Simulation summary

tetragonal AlLiI4 in I-4
functional: PET-OMat-S (machine-learned potential)
bulk modulus B: 4 GPa

tetragonal SrGeN2 in I-42d
functional: DFT-PBEsol
directionally averaged long-wavelength refractive index: 2.408
Δn (ne − no): -0.117

trigonal In3NiPd in P3m1
functional: DFT-HSE06
density of states within about 0.2 eV of the Fermi energy: 0.250 states/eV per atom

orthorhombic Pb4CGe3 in Amm2
functional: DFT-r2SCAN
mass density: 7.052 g/cc
average distance from each atom to its closest neighbor: 2.474 angstrom
unit-cell parameter a: 3.237 angstrom
unit cell dimension b: 9.475 angstrom
unit cell dimension c: 16.25 angstrom
average distance from the Pb site to the atoms in its nearest-neighbour shell: 2.956 angstrom

tetragonal AlIn4P4As in I-4m2
functional: DFT-PBEsol
isotropic aggregate VS: 2.683 km s⁻¹
Debye temperature ΘD from the average sound velocity: 305.6 K

rhombohedral LaLiTe2 in R-3m
functional: DFT-PBEsol
electron band mass: 0.38 m0

CaSn2Sb in P4/mmm, -4.5% biaxial strain in the (001) plane, other dimensions held
functional: PET-OMat-S (machine-learned potential)
remark: without LO-TO splitting
top zone-centre optical mode: 194 1/cm

TiAs2O6F2 in P-3
functional: G0W0+BSE
Eb (lowest direct exciton): 1.437 eV
lowest bright exciton energy: 5.288 eV
refractive index at 589 nm including excitonic effects: 1.819

triclinic CuSc3O6 in P-1
functional: DFT-PBEsol
mean atomic volume: 11 Å³ per atom

Cs2KAgF6 in Fm-3m
functional: MACE-MPA-0 (machine-learned potential)
mean atomic volume: 21 Å³ per atom
experiment: volume 19.31 Å³/atom (diffraction)

cubic ordered InSb0.25As0.75 in Pm-3m
functional: DFT-r2SCAN
density of states within about 0.4 eV of the Fermi energy: 0.492 states/eV per atom
largest normal-mode wavenumber at the simulation cell's Brillouin-zone center: 174.8 1/cm
enthalpy of mixing ΔH_mix from the Fm-3m end members InAs and InSb: 37.68 meV per atom

orthorhombic InTiSi in Cmcm
functional: DFT-PBEsol
remark: without LO-TO splitting
top zone-centre optical mode: 325 1/cm

trigonal Al3As2Sb in P3m1
functional: DFT-r2SCAN
unit-cell parameter a: 4.132 angstrom
unit cell dimension c: 10.15 angstrom
mass density: 3.902 g/cc
average distance from each atom to its closest neighbor: 2.492 angstrom

tetragonal In3AuBa in I4mm
functional: DFT-PBEsol
lowest optical phonon frequency at Γ (imaginary shown as negative): 44.10 1/cm

tetragonal V2HfN in P4/nmm
functional: DFT-HSE06
density of states within about 0.2 eV of the Fermi energy: 0.666 states/eV per atom

tetragonal RuNi2Co in I4/mmm
functional: DFT-HSE06
calculated band gap: 0.0 eV

tetragonal NbAgK2O4 in I-4
functional: DFT-PBEsol
calculated minimum direct band gap: 2.773 eV

trigonal AlB2N3 in P3m1
functional: DFT-r2SCAN
remark: doubtful: a label or description may not fit the structure that was computed
first-shell N bond distance (max.): 1.677 angstrom

orthorhombic Ca2MgSbBi in Cmc21
functional: DFT-HSE06
calculated minimum direct band gap: 1.221 eV

tetragonal AlMo2 in I4/mcm
functional: DFT-PBEsol
mean atomic volume: 15 Å³ per atom

trigonal CdSn2Pb2Te5 in P3m1
functional: DFT-PBEsol
lowest optical phonon frequency at Γ (imaginary shown as negative): 20.89 1/cm

monoclinic PdCsI3 in C2/m
functional: DFT-r2SCAN
remark: doubtful
electron band mass: 3.07 m0

tetragonal GaScLi2S4 in I-4
functional: r²SCAN+D3(BJ)-ATM
electron band mass: 0.81 m0

tetragonal AlAu2Cd in P4/mmm
functional: HISS+SOC
mean atomic volume: 17 Å³ per atom